In experiments on CB4Cl6O (R3m), the volume is 22.69 Å³/atom (292 K, diffraction). Calculations on CB4Cl6O in R3m with HSE06+D3 yield a volume of 23.0 Å³/atom.
With DFT (PBEsol), we obtain for AgTeS2 in Pmn2_1 a volume of 23.1 Å³/atom.
With r2SCAN+SOC, we obtain for Sr2Cu2Al in R-3m ((0001) biaxial strain, ε = +2.4%) a volume of 30.7 Å³/atom.
In experiments on TaC (Fm-3m), the volume is 11.04 Å³/atom (diffraction). With DFT (r2SCAN), we obtain for rocksalt TaC a volume of 11.1 Å³/atom.
Calculations on Ta2Co3NiSi4 in P-4m2 with DFT (PBEsol) yield a bulk modulus of 227 GPa.
With TPSS, we obtain for VFe2 in I4/mmm (remark: doubtful) a density of states within about 0.2 eV of the Fermi level of 0.611 states/eV per atom, a mean Fermi velocity of 3.731 10⁵ m/s, a spin polarisation near the Fermi level of 4.90 % and a largest spin moment on one atom of 2.184 μB.
Calculations on Fe6C3N2 in R-3m (4 GPa) with PET-OMat-S (machine-learned potential) yield a volume of 9.3 Å³/atom.
Calculations on CSc2 in P-3m1 with LAK yield a density of states within about 0.2 eV of the Fermi level of 0.671 states/eV per atom and a mean Fermi velocity of 2.310 10⁵ m/s.
With TM, we obtain for LaMn2Si2N in Cmmm (+1% uniaxial strain parallel to [100]) a net moment of 0.00 μB/atom.
Calculations on ordered Si0.5Ge0.5 in P-6m2 ((10-10) biaxial strain, ε = +1.5%) with DFT (r2SCAN) yield a mean electron mass of 0.34 m_e.
Calculations on orthorhombic inverse perovskite Sr3SiO ((001) biaxial strain, ε = -1.2%) with DFT (r2SCAN) yield a hole mass (harmonic mean over directions) of 0.177 m_e, an energy relative to the unstrained cell of 2.451 meV/atom and a mean in-plane stress, positive in tension of -1.222 GPa.
Calculations on Fe2PdPtTe8 in C2/m ((001) biaxial strain, ε = -1%) with v2-sregTM yield a density of states within about 0.4 eV of the Fermi level of 0.539 states/eV per atom, a spin polarisation near the Fermi level of -30.11 % and a largest spin moment on one atom of 1.073 μB.
Calculations on MnSn3O8 in R-3m with PBEsol+DMFT yield a largest lasting moment of a d shell in the paramagnet of 3.080 μB and a largest instantaneous moment of a d shell of 3.273 μB.
With r2SCAN+rVV10, we obtain for PdS6Br2 in P-1 (-0.5% uniaxial strain parallel to [001]) a volume of 23.6 Å³/atom.
As measured, unstrained SnS (orthorhombic layered Pmcn, Pnma) has a smallest direct gap of 1.29 eV (300 K, polarised photoluminescence). Calculations on α-SnS in Pnma (+1.6% biaxial strain in the (001) plane, other dimensions held) with TASK yield a calculated smallest direct gap of 2.342 eV.
Calculations on PtMn in P4/mmm (+2.25% uniaxial strain parallel to [100]) with SevenNet-l3i5 (machine-learned potential) yield an energy relative to the unstrained cell of 1.223 meV/atom and a uniaxial stress, positive in tension of 1.020 GPa.